{"compound": "MoCoNi2Al2", "space_group": "I4/mmm", "method": "EAM (force field)", "cell volume per atom [A^3/atom]": 13.8}
{"compound": "Ga3NPSb", "space_group": "P3m1", "system": "2 GPa", "method": "HSEsol", "cell volume per atom [A^3/atom]": 18.8}
{"compound": "Mg3Hg2ZnTe6", "space_group": "P3m1", "method": "PET-MAD-S 1.6 (machine-learned potential)", "cell volume per atom [A^3/atom]": 33.5}
{"compound": "LaPt4Ag", "space_group": "P-6m2", "method": "DFT (PBEsol)", "cell volume per atom [A^3/atom]": 18.6}
{"compound": "Nb8Mn", "space_group": "I4/mmm", "method": "DFT (PBEsol)", "cell volume per atom [A^3/atom]": 16.7}
{"compound": "WMoRhRu", "space_group": "Pmmm", "method": "HSE06 hybrid DFT", "cell volume per atom [A^3/atom]": 14.4}
{"compound": "TiTa4", "space_group": "R-3m", "method": "HISS", "cell volume per atom [A^3/atom]": 17.9}
{"compound": "LaSeS", "space_group": "Cm", "method": "r2SCAN meta-GGA", "cell volume per atom [A^3/atom]": 28.3}
{"compound": "NaKS", "space_group": "F-43m", "method": "DFT (PBEsol)", "cell volume per atom [A^3/atom]": 28.3}
{"compound": "RhCd2Zn3", "space_group": "P4/mmm", "method": "r²SCAN+SOC", "cell volume per atom [A^3/atom]": 16.2}
{"compound": "Cu7Ge", "space_group": "Fm-3m", "method": "DFT (PBEsol)", "cell volume per atom [A^3/atom]": 11.7}
{"compound": "Sr6Mg3Zn2Cu", "space_group": "Cmmm", "method": "PET-MAD-S 1.6 (machine-learned potential)", "cell volume per atom [A^3/atom]": 32.4}
{"compound": "Mg2CdZnSe4", "space_group": "P-4m2", "method": "r²SCAN+D4", "cell volume per atom [A^3/atom]": 25.7}
{"compound": "Na2RuBr6", "space_group": "Fm-3m", "method": "DFT (PBEsol)", "cell volume per atom [A^3/atom]": 27.7}
{"compound": "L12 Ni3Pd", "method": "DFT (PBEsol)", "cell volume per atom [A^3/atom]": 11.5}
{"compound": "Cd2HgSe3", "space_group": "Imm2", "method": "DFT-LDA", "cell volume per atom [A^3/atom]": 27.1}
{"compound": "Au2Cu3", "space_group": "R-3m", "method": "LAK", "cell volume per atom [A^3/atom]": 16.1}
{"compound": "TiIrRhIn", "space_group": "I-4m2", "system": "+1% isotropic strain within the (001) plane", "method": "r2SCAN meta-GGA", "cell volume per atom [A^3/atom]": 15.7}
{"compound": "Mg4IrNiIn2", "space_group": "P-6m2", "method": "r²SCAN+rVV10", "cell volume per atom [A^3/atom]": 18.7}
{"compound": "m-lanthanum niobate", "system": "under uniaxial strain of -1.6% in the [001] direction", "method": "SevenNet-0 (machine-learned potential)", "cell volume per atom [A^3/atom]": 14.5, "lab value": "unstrained LaNbO4 (C2/c): volume = 13.95 Å³/atom (diffraction)"}
{"compound": "SrLi6F8", "space_group": "R-3", "method": "r2SCAN meta-GGA", "cell volume per atom [A^3/atom]": 10.5}
{"compound": "ScMoSnN", "space_group": "P-3m1", "method": "r2SCAN meta-GGA", "cell volume per atom [A^3/atom]": 15.8}
{"compound": "BaPdO3", "space_group": "P63mc", "method": "WC", "cell volume per atom [A^3/atom]": 14.7}
{"compound": "Au4Ag", "space_group": "C2/m", "method": "DFT (PBEsol)", "cell volume per atom [A^3/atom]": 16.9}
{"compound": "YbCo2Ge2", "space_group": "I4/mmm", "method": "DFT (PBEsol)", "remark": "doubtful: it relaxed to a cell whose proportions differ from the given one's by over 8%", "cell volume per atom [A^3/atom]": 15.2}
{"compound": "Al3Ge", "space_group": "Pm-3m", "method": "DFT-LDA", "cell volume per atom [A^3/atom]": 16.2}
{"compound": "RuAl (ruthenium aluminide)", "space_group": "P2/m", "method": "r2SCAN meta-GGA", "cell volume per atom [A^3/atom]": 13.3, "lab value": "RuAl (Pm-3m): volume = 13.39 Å³/atom (diffraction)"}
{"compound": "Ga4Al3N3Sb4", "space_group": "R3m", "method": "r2SCAN meta-GGA", "cell volume per atom [A^3/atom]": 20.4}
{"compound": "Sn2As2Te5", "space_group": "P-3m1", "method": "rVV10", "cell volume per atom [A^3/atom]": 31.3}
{"compound": "Ge3C", "space_group": "Imm2", "method": "r²SCAN+SOC", "cell volume per atom [A^3/atom]": 17.2}
{"compound": "ZrSn2Se6", "space_group": "C2/m", "method": "rVV10", "cell volume per atom [A^3/atom]": 26.9}
{"compound": "Na3LiSr2O4", "space_group": "Cm", "system": "+2% biaxial strain in the (100) plane", "method": "r2SCAN meta-GGA", "cell volume per atom [A^3/atom]": 14.8}